{"compound": "Cs3PS3", "space_group": "R3m, rhombohedral", "system": "under uniaxial strain of -1.5% in the [1-100] direction", "method": "MACE-MPA-0 (machine-learned potential)", "V/N [Å3/atom]": 35.7}
{"compound": "MgSnF6", "space_group": "R-3", "method": "HSE06 hybrid DFT", "V/N [Å3/atom]": 11.8}
{"compound": "fluorite TiO2", "space_group": "Fm-3m, cubic", "method": "DFT-LDA", "V/N [Å3/atom]": 8.8, "experimental value": "TiO2 (P42/mnm): volume = 10.41 Å³/atom (diffraction)"}
{"compound": "MgAl2O4", "space_group": "Imma, orthorhombic", "method": "r2SCAN meta-GGA", "V/N [Å3/atom]": 9.3, "experimental value": "MgAl2O4 (Fd-3m): volume = 9.45 Å³/atom (diffraction)"}
{"compound": "CoPd5", "space_group": "P-62m", "system": "+2.25% biaxial strain in the (10-10) plane", "method": "r2SCAN meta-GGA", "remark": "doubtful: the cell isn't fully relaxed", "V/N [Å3/atom]": 14.9}
{"compound": "CaFe2O4-type SrIn2O4", "system": "+1.6% biaxial strain parallel to (001)", "method": "PET-MAD-S 1.6+D3(BJ) (machine-learned potential)", "V/N [Å3/atom]": 13.4, "experimental value": "unstrained SrIn2O4 (Pnma): volume = 13.10 Å³/atom (diffraction)"}
{"compound": "Ba3Pd3Zn3CdSi2", "space_group": "Cm, monoclinic", "method": "N12", "V/N [Å3/atom]": 23.8}
{"compound": "BaPb3-type YAl3", "method": "DFT-LDA", "V/N [Å3/atom]": 18.5}
{"compound": "Li2AuGe", "space_group": "F-43m", "method": "r2SCAN meta-GGA", "V/N [Å3/atom]": 14.7, "experimental value": "volume = 14.68 Å³/atom (diffraction)"}
{"compound": "HgZn4Te3S2", "space_group": "P1", "method": "PET-OMAD-S (machine-learned potential)", "V/N [Å3/atom]": 25.2}
{"compound": "MoS3", "space_group": "P63, hexagonal", "method": "DFT (PBEsol)", "V/N [Å3/atom]": 20.0}
{"compound": "BaCo2SbAs", "space_group": "I4mm, tetragonal", "method": "PET-OMat-S (machine-learned potential)", "V/N [Å3/atom]": 21.8}
{"compound": "ordered Sr0.75Ca0.25O", "space_group": "P-43m, cubic", "method": "rigid-ion Morse (force field)", "V/N [Å3/atom]": 21.9}
{"compound": "HgGa4Bi4Se", "space_group": "R3m, rhombohedral", "method": "r2SCAN meta-GGA", "V/N [Å3/atom]": 31.6}
{"compound": "Sr2IrCd", "space_group": "Cm, monoclinic", "method": "MACE-MPA-0 (machine-learned potential)", "V/N [Å3/atom]": 36.4}
{"compound": "ordered NaBr0.5Cl0.5", "space_group": "P4/mmm, tetragonal", "method": "DFT (PBEsol)", "V/N [Å3/atom]": 24.2}